First-principles data

MgS₄Te₂Zn₅ [P3m1], +4.5% biaxial strain in the (0001) plane, other dimensions held | PBEsol | average nearest-neighbour interatomic distance 2.436 Å | minimum distance from Te to its nearest neighbors 2.615 Å | first-shell Te bond distance (max.) 2.833 Å
ferroelectric LiO₃Ta, -0.5% uniaxial strain along [11-20] | PBEsol | atomic volume 10.5 Å^3/atom; vs experiment: unstrained LiO3Ta (R3c): volume = 10.57 Å³/atom (293 K, diffraction)